Al2 As1 In2 Sb3 (No. 5) was studied in OFR2, where its cell volume per atom equals 29.8 Å3/atom.

Within DFT (r2SCAN), Ba4 O3 S1 (No. 215) is found to have a cell volume per atom of 29.4 Å3/atom.

Al5 Ba1 Ni1 Pt1 (No. 44) was studied in SevenNet-0 (machine-learned potential), where its cell volume per atom equals 19.6 Å3/atom.

Within rVV10, Se2 Ta1 (No. 12) is found to have a cell volume per atom of 22.7 Å3/atom. Experiment gives Se2 Ta1 (P63/mmc) a volume of 21.67 Å³/atom (diffraction).

Al1 As3 Ga2 In2 Sb2 (No. 8) was studied in DFT (r2SCAN), where its cell volume per atom equals 27.4 Å3/atom.

Within DFT (r2SCAN), Al6 Cu3 Ir1 (No. 156) is found to have a cell volume per atom of 14.9 Å3/atom.

Within DFT (r2SCAN), CsCl-type LaAg (Pm-3m) is found to have a cell volume per atom of 27.8 Å3/atom. Experiment gives LaAg (Pm-3m) a volume of 26.58 Å³/atom (diffraction).

Pd3 Se4 Tl2 (No. 69) was studied in hybrid DFT (HSE06), where its cell volume per atom equals 25.2 Å3/atom.